First-principles data

crystal  symmetry  system  observed  method  remark  mean atomic volume [Å³/atom]
VGe2Sb  R3m  biaxial ε∥ = +1.2%, (0001) plane  -  DFT-PBEsol  -  19.5
ScBi2FeO6  R3  -2% biaxial strain in the (0001) plane  -  SevenNet-0 (machine-learned potential)  -  13.1
Na2ZrWS4  P-6m2  biaxial ε∥ = +0.5%, (11-20) plane  -  PET-OMAD-S (machine-learned potential)  -  18.2
baddeleyite titanium dioxide  -  -  volume 8.68 Å³/atom (diffraction)  MACE-MPA-0 (machine-learned potential)  -  10.0
Co4HfZrSi4  C2/m  -  -  DFT-PBE  -  13.4
SnSi4C5  I-4m2  under 10 GPa  -  GFN1-xTB (tight binding)  -  11.1
ZnSnO3  R32  -  -  SevenNet-l3i5 (machine-learned potential)  -  11.9
MoSSe  P3m1  -  -  DFT (LDA)  -  18.1
zinc-blende CdTe  F-43m  -  volume 34.01 Å³/atom (diffraction)  revPBE+D3(BJ)  -  34.2
PtGaAl  R-3m  -  -  DFT-PBEsol  -  17.3
La2PbHfO6  R-3  biaxial ε∥ = -1.5%, (0001) plane  -  DFT-PBE  -  16.2
CsRbCd2F6  Fm-3m  -2% strain applied along the [111] axis  -  PW91  -  18.4
Ti2CrSi6  C222  -  -  WC  -  13.2
V4GaO8  F-43m  -  -  DFT (r2SCAN)  -  10.1
IrCoNi2Si8  P4mm  -  -  DFT-PBE  -  13.8
Ga2PAs  F-43m  -  -  DFT (LDA)  -  20.8
MgZn2O3  Cmc2_1  biaxial ε∥ = +1.5%, (001) plane  -  rigid-ion Morse (force field)  -  11.8
Sc2ZrAs2S2  Pmmm  -  -  DFT-PBEsol  -  20.6
YGa4N5  R-3m  -  -  SevenNet-0 (machine-learned potential)  -  10.8
SnSSe  P-3m1  biaxial ε∥ = -1.6%, (0001) plane  -  DFT (LDA)  -  22.6
Ni4Si3Ge  Pm  +1% strain applied along the [100] axis  -  DFT-PBE  -  12.7
ZrTi6N7  C2/m  biaxial ε∥ = +0.8%, (001) plane  -  GFN1-xTB (tight binding)  -  9.3
C5Si11  Pm  -  -  GFN1-xTB (tight binding)  -  15.4
MgCu2TiO4  C2/m  biaxial ε∥ = +1%, (100) plane  -  PET-MAD-S 1.6 (machine-learned potential)  -  11.5
TiPd  R-3m  -  TiPd (Pm-3m): volume 16.08 Å³/atom (diffraction)  DFT-PBE  -  15.9
Ge2InBiTe5  P3m1  -  -  rev-vdW-DF2  -  30.3
MnZn5O6  Cm  -  -  MACE-MPA-0 (machine-learned potential)  not the ground state  12.7
Hg2STe  P3m1  -  -  DFT-PBEsol  -  29.9
SnGe2SeTe2  Imm2  -  -  DFT-PBE  -  28.4
Cu2CoVF7  Imma  -  -  PBE+U  -  13.0
SrPCl  I4mm  -  -  optB88-vdW  -  29.4
TaSrSe2  P-6m2  -  -  PET-OMAD-S (machine-learned potential)  -  25.5